DFT results

When monoclinic Sc2Ti2O7 (C2/m) is calculated with r2SCAN, the ε_elec from r2SCAN is 4.28.
We ran r2SCAN+U+rVV10 on W18O49 (P2/m) and found that its volume per atom is 13.2 Å^3/atom. When it is measured, the volume is 13.16 Å³/atom (diffraction).
When monoclinic Ca15CdGe16O48 (Cm) is calculated with r2SCANh, the volume per atom is 10.2 Å^3/atom.
We ran r2SCAN+rVV10 on alpha-AgSbS2 (C2/c) and found that its volume per atom is 23.2 Å^3/atom. When it is measured, the volume is 23.17 Å³/atom (diffraction).
When triclinic La17Sn6ReO36 (P1) is calculated with r2SCAN, the E_f is -3.01 eV atom⁻¹.
We ran r2SCAN+U on V_O^× in monoclinic Gd2MoO6 (C2/c) (O-rich conditions) and found that its energy of formation is 3.76 eV.
When Ca12Ti11Sn(BO3)24 (P-1) is calculated with r2SCAN, the E_f is -3.01 eV atom⁻¹.
We ran an estimate of Ce³⁺'s light (r2SCAN+U ΔSCF and a learned potential's force constants) on monoclinic La4Al6O15 (C2/c) and found that its estimated ΔE_Stokes(Ce³⁺) is 0.29 eV and its estimated bandwidth of each component of the Ce³⁺ emission doublet at 300 K is 218 meV.
We ran RPBE on orthorhombic CaB2O4 (Pbcn) (compare: structure) and found that its volume V from the Hammer–Hansen–Nørskov functional (RPBE) is 12.01 Å^3/atom and its RPBE enthalpy of formation ΔHf at 0 K is -2.574 eV atom⁻¹. When it is measured, the volume is 10.98 Å³/atom (diffraction) and the formation enthalpy is -3.007 eV/atom (single crystal, 298 K).
When monoclinic InWO4 (P2/c) is calculated with r2SCAN, the volume per atom is 12.0 Å^3/atom.
When the (312) facet of cubic Ti6IrZn (Pm-3) is calculated with r2SCAN, the specific surface energy is 2.05 J m-2.
We ran r2SCAN+U, at the ground state's structure on Ca2SiO4 (Fd-3m) and found that its estimated depth of the Eu²⁺ 5d level below the conduction band minimum is 0.58 eV.